DFT results

formula & symmetry & case & measured & method & V/N [Å3/atom] \\
\hline
Cs$_{2}$SnI$_{6}$ & Fm-3m & - & volume = 43.67 Å³/atom (293 K, diffraction) & PET-OMat-S (machine-learned potential) & 49 \\
ordered In$_{0.75}$Ga$_{0.25}$N & Pm & (001) plane strained biaxially by -2% & - & PBEsol+D3(BJ) & 14 \\
Ti$_{4}$VCN$_{4}$ & Immm & (001) plane strained biaxially by +1.6% & - & GFN1-xTB (tight binding) & 9 \\
ordered GaP$_{0.4}$As$_{0.6}$ & Imm2 & uniaxial [010] strain of +1% & - & PET-OMAD-S (machine-learned potential) & 22 \\
cubic Laves phase SrIr$_{2}$ & - & - & - & PET-MAD-S 1.6 (machine-learned potential) & 19 \\
Al$_{4}$P$_{2}$AsSb & Cm & uniaxial [010] strain of +3% & - & GFN1-xTB (tight binding) & 22 \\
SnCd$_{2}$S$_{3}$ & I4/mmm & - & - & DFT-LDA & 20 \\
HfTi3O8 & Cm & - & - & PET-OMat-S (machine-learned potential) & 13 \\
ordered Ge$_{0.4}$Si$_{0.6}$ & R-3m & - & - & GFN1-xTB (tight binding) & 23 \\
Pt$_{3}$Cu & Pmmm & at p = 5 GPa & - & DFT (PBE) & 15 \\
ZrSSe & P3m1 & - & - & DFT-LDA & 22 \\
WNi & P4/mmm & +1.6% biaxial strain in the (001) plane & - & DFT (r2SCAN) & 13 \\
MgZnGe$_{2}$O$_{6}$ & C2/c & - & - & DFT (PBEsol) & 11 \\
WZ GaAs & - & - & GaAs (F-43m): volume = 22.59 Å³/atom (diffraction) & GFN1-xTB (tight binding) & 24 \\
AlN & - & uniaxial [11-20] strain of -0.8% & unstrained AlN (P63mc): volume = 10.43 Å³/atom (diffraction) & MEAM (force field) & 10 \\
Co & Fm-3m & - & volume = 11.13 Å³/atom (diffraction) & DFT (PBEsol) & 10 \\